TlAgRb2F6 [C2/m], -1% strain applied along the [100] axis
functional: DFT-HSE06
lattice parameter a: 10.98 angstrom
b: 6.383 angstrom
lattice constant c: 6.502 angstrom
theoretical density: 5.301 g cm⁻³
mean nearest-neighbor separation: 2.328 angstrom
shortest F–neighbor distance in the first coordination shell: 2.170 angstrom

LaNiRuSn2 [P4/nmm]
functional: PET-OMat-S (machine-learned potential)
remark: without LO-TO splitting
ω_max(Γ): 222 1/cm

Pd3Ti [Pmmn], +1.5% equibiaxial strain in (001)
functional: DFT-r2SCAN
energy difference ΔE with respect to the unstrained lattice: 5.789 meV per atom
mean in-plane stress σ_∥ (positive = tensile): 4.183 GPa

AlIrCoTi [P4222]
functional: MACE-MPA-0 (machine-learned potential)
enthalpy of formation: -0.74 eV per atom

Ir3Fe [Pm-3m]
functional: OFR2
magnetic moment: 0.00 μB per atom

In2Ga4Te5Se [Cm], +1.5% biaxial strain in the (010) plane
functional: HSE06+D3
calculated energy gap: 1.59 eV

BiInCsH [P3m1], +2% equibiaxial strain in (0001)
functional: BLYP
energy difference ΔE with respect to the unstrained lattice: 3.733 meV per atom
mean in-plane stress σ_∥ (positive = tensile): 0.772 GPa

W3TaC2N2 [Cm], +0.8% strain applied along the [001] axis
functional: DFT-r2SCAN
mean density of states in a window of roughly ±0.2 eV centred on E_F: 0.216 states/eV per atom
energy difference ΔE with respect to the unstrained lattice: 1.298 meV per atom
uniaxial stress σ (positive in tension): 4.952 GPa

Ni2CoTa [Pmmn]
functional: MS-B86bl
mean density of states in a window of roughly ±0.2 eV centred on E_F: 0.600 states/eV per atom

IrCs4S4 [C2/m]
functional: optB88-vdW
remark: not the ground state
largest on-site spin moment: 1.366 μ_B

MnTa2S2Se4 [P3m1], alternating spin-up and spin-down (0001) planes
functional: rev-vdW-DF2
mean density of states in a window of roughly ±0.4 eV centred on E_F: 0.657 states/eV per atom
largest on-site spin moment: 2.575 μ_B
energy relative to the FM-initialized state: -2.82 meV per Mn atom

C10H8N2 [P21/c]
functional: vdW-DF3-opt1
calculated energy gap: 3.20 eV

orthorhombic NiGe, -1% equibiaxial strain in (001)
functional: DFT (LDA)
calculated energy gap: 0.00 eV

Mn3NbHfGe4 [Fmm2]
functional: MACE-MPA-0 (machine-learned potential)
remark: without LO-TO splitting
ω_max(Γ): 274 1/cm

CaS2C2O6F6 [R-3]
functional: evGW@r2SCAN
calculated smallest direct gap: 11.47 eV

Zr2Pt2O [P4/mmm]
functional: SevenNet-0 (machine-learned potential)
VRH shear modulus G: 107.3 GPa
modulus of elasticity (Hill average): 286.0 GPa
elastic modulus C11: 429.2 GPa
elastic modulus C12: 245.4 GPa
elastic modulus C13: 118.8 GPa
elastic modulus C33: 778.5 GPa

Zr2CoSi2 [C2/m], +0.75% uniaxial strain along [001]
functional: DFT-PBEsol
mean density of states in a window of roughly ±0.2 eV centred on E_F: 0.708 states/eV per atom
energy difference ΔE with respect to the unstrained lattice: 0.673 meV per atom
uniaxial stress σ (positive in tension): 1.831 GPa

CrMnB8 [P2/m]
functional: SCAN
mean density of states in a window of roughly ±0.2 eV centred on E_F: 0.095 states/eV per atom
spin polarization near E_F: 11.88 %
largest on-site spin moment: 0.761 μ_B

Sr3BaO4 [Cmmm]
functional: PBEsol+D3(BJ)
remark: doubtful: it includes the strain energy of another functional's geometry
enthalpy of formation: -2.89 eV per atom

α-MoO3, +2.4% equibiaxial strain in (010)
functional: r2SCAN+rVV10
lattice parameter a: 14.01 angstrom
b: 3.661 angstrom
lattice constant c: 3.997 angstrom
theoretical density: 4.665 g cm⁻³
mean nearest-neighbor separation: 1.757 angstrom
shortest O–neighbor distance in the first coordination shell: 1.675 angstrom
experiment: MoO3 (Pnma): a = 13.86, b = 3.697, c = 3.962 Å (diffraction, on the paper's own axes); unstrained MoO3 (orthorhombic, Pnma): density = 4.69 g/cm³

Ge3Si3C2 [Pm], +1.5% equibiaxial strain in (001)
functional: GFN1-xTB (tight binding)
mean density of states in a window of roughly ±0.2 eV centred on E_F: 0.140 states/eV per atom
energy difference ΔE with respect to the unstrained lattice: 3.377 meV per atom
mean in-plane stress σ_∥ (positive = tensile): 2.038 GPa

SrBaSe2O8 [P-3m1], lattice parameters set to BaSrS2O8 values
functional: DFT-HSE06
calculated smallest direct gap: 6.174 eV

W6S3O [Amm2]
functional: DFT-HSE06
mean density of states in a window of roughly ±0.2 eV centred on E_F: 0.593 states/eV per atom

CuSiS2Se [C2/m], +3.6% equibiaxial strain in (001)
functional: EV93
mean density of states in a window of roughly ±0.2 eV centred on E_F: 0.679 states/eV per atom

GaNiKF6 [P312], ++− spin pattern
functional: DFT-HSE06
calculated energy gap: 6.62 eV

laitakarite (Bi4Se3) [R-3m]
functional: PET-OMAD-S (machine-learned potential)
enthalpy of formation: -0.27 eV per atom

SiSe2 [Ibam], 6 GPa
functional: DFT (LDA)
optical transition energy (median): 5.353 eV

VO2 [Pa-3]
functional: DFT (LDA)
calculated energy gap: 0.00 eV
experiment: VO2 (phase not stated): band gap = 0.67 eV (semiconducting state, below transition)

Nb2Se [P4/nmm]
functional: rVV10
mean density of states in a window of roughly ±0.2 eV centred on E_F: 0.695 states/eV per atom
VRH shear modulus G: 40.40 GPa
modulus of elasticity (Hill average): 102.9 GPa
elastic modulus C11: 218.5 GPa
elastic modulus C12: 95.84 GPa
elastic modulus C13: 28.19 GPa

Sn2ZnHgSb4 [Aem2]
functional: MACE-MPA-0 (machine-learned potential)
enthalpy of formation: 0.01 eV per atom

TiCdInCl6 [P312]
functional: DFT-HSE06
magnetic moment: 0.11 μB per atom

AgLiRb2Br2Cl2 [Pmm2]
functional: DFT-PBEsol
enthalpy of formation: -1.49 eV per atom